Lu2HgSiO6 in P-1
functional: r2SCAN+rVV10
volume per atom: 13 Å3/atom

F15O17Te8 in No. 1
functional: HSE
volume per atom: 15 Å3/atom

BeMnO2 in No. 29
functional: r2SCAN+U
volume per atom: 10 Å3/atom

Al12Na9Ni7O36 in No. 38
functional: r²SCAN
volume per atom: 10 Å3/atom

Cu3NiO6 in No. 4
functional: r2SCAN+U
volume per atom: 9 Å3/atom

CuMoO6Ti2 in No. 2
functional: r2SCAN+U
volume per atom: 11 Å3/atom

MgN4Ta2 in No. 122
functional: B3LYP
volume per atom: 12 Å3/atom

CO5Zn3 in No. 194
functional: r2SCAN+rVV10
volume per atom: 11 Å3/atom

CaFe2Si2 in No. 139
functional: r²SCAN
volume per atom: 16 Å3/atom

Bi2MoO6 in No. 64
functional: r²SCAN
volume per atom: 13 Å3/atom
measured: Bi2MoO6 (Pca21): volume 13.64 Å³/atom (diffraction)

Se5Ti2 in No. 63
functional: r2SCAN+rVV10
volume per atom: 24 Å3/atom

Mo(NH3)F6 in Cm
functional: r2SCAN+rVV10
volume per atom: 11 Å3/atom

GaN6Ta3 in No. 11
functional: r²SCAN
volume per atom: 11 Å3/atom

Pd2V in No. 71
functional: r²SCAN
volume per atom: 14 Å3/atom
measured: volume 14.18 Å³/atom (diffraction)

Hf2Mo2N in No. 129
functional: r²SCAN
volume per atom: 15 Å3/atom

BaMnSbSe4 in No. 2
functional: r²SCAN
volume per atom: 33 Å3/atom

Ba2CuTe3 in No. 14
functional: r²SCAN
volume per atom: 36 Å3/atom

alpha-Ni2O4Si
functional: r2SCAN+U
volume per atom: 10 Å3/atom
measured: volume 10.11 Å³/atom (diffraction)

BaP2Zr in No. 129
functional: r²SCAN
volume per atom: 29 Å3/atom

N2O6Ti in No. 1
functional: r2SCAN+U+rVV10
volume per atom: 13 Å3/atom

LaTh2Mn3C6 in Amm2
functional: r²SCAN
volume per atom: 14 Å3/atom

MoO5Sn in No. 119
functional: r2SCAN+rVV10
volume per atom: 14 Å3/atom

BaFeTe3 in No. 41
functional: r²SCAN
volume per atom: 34 Å3/atom

GeSi3W2 in No. 51
functional: r²SCAN
volume per atom: 14 Å3/atom

COSc2 in No. 186
functional: r²SCAN
volume per atom: 13 Å3/atom

Ruddlesden–Popper O7Sr3V2
functional: r2SCAN+U
volume per atom: 13 Å3/atom

AuCrMg2 in No. 123
functional: r²SCAN
volume per atom: 18 Å3/atom

In3NbS6 in C2/m
functional: r2SCAN+rVV10
volume per atom: 22 Å3/atom

Li5BO4 in Pmmn
functional: r²SCAN
volume per atom: 8 Å3/atom

Fe4Ni4N in I4/mmm
functional: r²SCAN
volume per atom: 11 Å3/atom

C2MoTi in No. 194
functional: GGA-PBEsol
volume per atom: 10 Å3/atom

Ba3Gd2O7 in No. 139
functional: r²SCAN
volume per atom: 18 Å3/atom